Computed values

## Li2PtO3 (lithium platinate) (#12)
r2SCAN results
electronic permittivity by r2SCAN: 5.04

## MnI2·4H2O (#83)
r²SCAN+rVV10 results
formation energy: -1.00 eV per atom
experiment: MnI2(H2O)4 (phase not stated): formation enthalpy -343.9 kcal/mol, or -0.9942 eV/atom (298 K)

## Rb2BaW2O8 (R-3m)
r2SCAN results
volume: 18.4 Å³ per atom

## K4BeTe3O12 (#166)
r2SCAN results
formation energy: -1.45 eV per atom

## Li3Mn2SnAs (#74)
r2SCAN results
net magnetic moment: 0.00 μB per atom

## ZnPt(CN)4 (P42/mcm)
HSE06 results
calculated band gap: 5.52 eV

## CaLaAl2 (#11)
r2SCAN results
net magnetic moment: 0.00 μB per atom

## KBePO4 (potassium beryllium phosphate) (#173)
PBE results
volume: 12.8 Å³ per atom
experiment: KBePO4 (Pna21): volume 12.51 Å³/atom (diffraction)

## VOF2·H2O (#44)
r²SCAN+rVV10 results
net magnetic moment: 0.00 μB per atom

## spinel magnesium indium sulfide
r2SCAN results
formation energy: -1.05 eV per atom

## AgTlPo (#62)
HSE06 results
calculated band gap: 0.48 eV

## SrSi2 (strontium disilicide) (#65)
r2SCAN results
calculated band gap: 0.00 eV
experiment: SrSi2 (P4132): band gap 0.04 eV (infrared optical conductivity)

## KMg4BiSb2 (#166)
HSE06 results
calculated band gap: 0.97 eV

## KAg2CuO4 (#123)
r2SCAN results
spin polarisation of a current along its best direction: 0.0 %
largest altermagnetic splitting: 0.00 eV
mean altermagnetic splitting: 0.000 eV

## KNa2BN2 (#139)
r²SCAN+rVV10 results
density: 2.29 g/cm³
cohesive energy: 3.86 eV/atom

## CaCrO4 (calcium chromate) (#88)
r2SCAN results
formation energy: -2.50 eV per atom
experiment: CaCrO4 (I41/amd): formation enthalpy -2.3822 eV/atom (single crystal, 298 K)

## KTi2F7 (Fmmm)
r²SCAN+U results
density: 3.77 g/cm³

## LiCr5S8 (#2)
HSE06 results
narrowing of the HSE06 gap on aligning the spins: 0.91 eV
HSE06 gap with parallel spins: 0.62 eV

## HfO2 (hafnia) (#12)
PBEsol results
density: 6.81 g/cm³
experiment: HfO2 (phase not stated): density 10.108 g/cm³ (X-ray diffraction)

## SrTa2O6 (strontium metatantalate) (#41)
PBE results
net magnetic moment: 0.00 μB per atom

## CsCo2F7 (#55)
r2SCAN results
calculated least direct gap: 1.00 eV

## Na2Ti2TeO8 (#96)
r²SCAN+rVV10 results
volume: 13.4 Å³ per atom

## AlOF (aluminium oxyfluoride) (#59)
r²SCAN+D4 results
formation energy: -3.52 eV per atom

## Lu12Co5Pd2 (#44)
r2SCAN results
largest atomic moment: 1.12 μB
magnetisation: 0.01 T
size of the spin polarisation at Fermi level: 7 %
lead of parallel spins over the best other order: 12 meV per magnetic atom